Computed values

At the DFT (PBEsol) level, corundum O$_3$V$_2$ (+0.75% biaxial strain in the (0001) plane) shows a calculated band gap of 0.0 eV. Experiment gives unstrained O3V2 (phase not stated) a band gap of 0.66 eV (70 K). At the r2SCAN meta-GGA level, Mg4ReN4 (P-43m) shows a calculated band gap of 0.0 eV. At the HSEsol level, trigonal Ga$_3$In$_2$Sb$_9$Sc$_3$Y (P31m) shows a calculated band gap of 0.0 eV. At the HSE06@PBE level, HfZr3O8 (Pmm2) (-1.6% biaxial strain in the (100) plane) shows a calculated band gap of 6.1 eV. At the PBE+D3(BJ) level, orthorhombic AlB$_3$Ga$_2$N$_6$ (Amm2) (at 6 GPa) shows a calculated band gap of 2.2 eV. According to DFT (PBEsol), hexagonal Co$_2$Fe (P$\bar{6}$m2) (+1.2% biaxial strain in the (0001) plane) has a calculated band gap of 0.0 eV. According to PBEsol0, orthorhombic O$_{10}$Ta$_3$V (Amm2) (on the lattice of Ta3NbO10) has a calculated band gap of 3.7 eV. At the r2SCAN0 level, trigonal Bi$_2$LaLi$_3$ (P$\bar{3}$m1) (+2% biaxial strain in the (0001) plane) shows a calculated band gap of 1.1 eV. According to GW (G0W0 from PBE), rhombohedral ordered AlP$_{0.5}$As$_{0.5}$ (R3m) (at 6 GPa) has a calculated band gap of 1.9 eV. At the r2SCAN meta-GGA level, rhombohedral GaO$_6$Sc$_3$ (R3) (+2% biaxial strain in the (0001) plane, other dimensions held) shows a calculated band gap of 4.6 eV. According to HSE06@PBE, Zr2HfGeSi2N8 (Cm) has a calculated band gap of 1.5 eV. At the DFT (PBEsol) level, LiInO2 (P4/mmm) (started as P4/mmm) shows a calculated band gap of 0.0 eV. In the lab, LiInO2 (I41/amd) shows an optical gap of 4.0 eV (from a Tauc plot, at an unstated temperature, by diffuse reflectance, on a powder).